Calculated properties

Formula & Space group & System & Theory & Remark & Result & experiment \\
\hline
(100) YFe$_2$B$_2$ surface & No. 139 & thickness t = 5.4 Å & vdW-DF-cx & - & total magnetic moment per atom 0.51 μB per atom & - \\
marcasite-type RuTe2 & Pnnm & - & DFT-r2SCAN & doubtful: it includes the strain energy of another functional's geometry & ΔH$_f$ -0.40 eV/atom & RuTe2 (Pa-3): formation enthalpy -121.1 kJ/mol, or -0.4184 eV/atom (powder, 298.15 K, Knudsen effusion mass spectrometry at 860-1030 K) \\
TiC$_2$O$_6$ & No. 21 & - & DFT-PBE & - & average volume per atom 11.6 Å^3/atom & - \\
(010) Sc$_5$InN$_6$ surface & No. 65 & thickness t = 6.8 Å & DFT-PBE & - & ⟨d$_{NN}$⟩ 2.216 Å; slab thickness between the outermost nuclei 4.733 Å; minimum distance between any two atoms 2.177 Å & - \\
(010) ordered Sn$_{0.2}$Ge$_{0.8}$Te surface & No. 8 & thickness t = 6.3 Å & DFT-PBE & doubtful: the cell's symmetry or starting geometry may have kept it from a lower structure & EA 4.25 eV & - \\
ordered CoGe$_{0.5}$Si$_{0.5}$ & No. 4 & - & PET-OMat-S (machine-learned potential) & - & average volume per atom 11.7 Å^3/atom & - \\
AlIn$_5$Te$_3$Se$_3$ & - & ultrathin sheet & DFT-r2SCAN & - & E$_{mix}$ (reference: In$_2$TeSe and Al$_2$TeSe sheets of the same type) -6.035 meV atom⁻¹ & - \\
Ga2AlP3 & P3m1 & Cd substituting for Ga (site 3 of 4), 1 in 12 & DFT-PBEsol & - & lattice parameter a 3.867 Å; lattice parameter c 18.93 Å; average nearest-neighbor distance at the 4-coordinate dopant site 2.492 Å; ΔV/V (per-atom volumes) 1.013 % & - \\